When LaScO3 in P-6m2 is calculated with DFT-PBEsol, the volume per atom is 18.3 Å³/atom. Experiment gives LaScO3 (Pnma) a volume of 13.31 Å³/atom (diffraction).
When vacancy-ordered double perovskite Cs2SnCl6 is calculated with HSE06@PBE, the calculated lowest direct band-gap energy E_dir is 3.989 eV. Experimentally, it has a band gap of 3.9 eV (vacancy-ordered double perovskite).
We ran DFT-PBEsol on cubic LiI ((001)-plane biaxial strain: -1.5%) and found that its density ρ is 4.416 g/cm^3, its average nearest-neighbor distance is 2.907 Å, its shortest I–neighbor distance in the first coordination shell is 2.907 Å, its distance from I to its farthest first-shell neighbor is 2.978 Å and its strain component in the direction normal to (001) is 0.908 %. Experiment gives unstrained LiI (cubic, Fm-3m) a density of 4.08 g/cm³.
When Au (under 3 GPa) is calculated with MS2, the volume per atom is 16.6 Å³/atom. In the lab, Au (Fm-3m) at ambient pressure shows a volume of 16.88 Å³/atom (293 K, diffraction).
When ScYAlN3 in P3m1 is calculated with DFT-PBEsol, the volume per atom is 11.2 Å³/atom.
When L21 ScPd2Ga is calculated with DFT-PBEsol, the density ρ is 8.711 g/cm^3, the average nearest-neighbor distance is 2.727 Å, the a is 6.297 Å and the average Pd-site bond length (8 nearest neighbors) is 2.727 Å. Experiment gives it a = 6.331 Å (polycrystal, Guinier powder XRD).
We ran DFT-PBE on ScInGaN3 in P3m1 ((0001)-plane biaxial strain: +0.75%) and found that its calculated lowest direct band-gap energy E_dir is 1.784 eV.
We ran DFT-PBE on ZrSiO4 in I41/amd and found that its calculated band-gap energy is 4.76 eV. Experiment gives it a band gap of 6.5 eV (body-centred tetragonal, approximate experimental value).
We ran DFT-PBE on rock-salt RbCl (under 0.5 GPa) and found that its isotropic Poisson ratio (VRH) is 0.291, its polycrystalline longitudinal elastic wave velocity vl is 3.166 km s⁻¹, its polycrystalline transverse sound velocity is 1.719 km s⁻¹ and its Debye temperature derived from elastic moduli is 172.3 K. As measured, RbCl (Fm-3m) at ambient pressure has a Poisson's ratio of 0.3 (polycrystal, 298 K) and a Debye temperature of 165 K. As measured, RbCl (rock salt, Fm-3m) at ambient pressure has a longitudinal speed of sound of 3.056 km/s (295 K, Hill average from single-crystal stiffnesses, ultrasonic pulse) and a transverse speed of sound of 1.643 km/s (295 K, Hill average from single-crystal stiffnesses, ultrasonic pulse).
We ran LDA+SOC on hcp Re in P63/mmc (-3% biaxial strain in the (10-10) plane) (remark: doubtful) and found that its Fermi-surface average of vF is 4.716 10⁵ m/s.
We ran DFT-r2SCAN on L10 TiAl (under 20 GPa) and found that its electrical resistivity at 300 K is 13.4 μΩ·cm. When TiAl (phase not stated) at ambient pressure is measured, the resistivity is 48.5 μΩ cm (fused sample).
We ran DFT-PBEsol on Mo3Ag in Pm-3m and found that its bulk modulus is 245 GPa.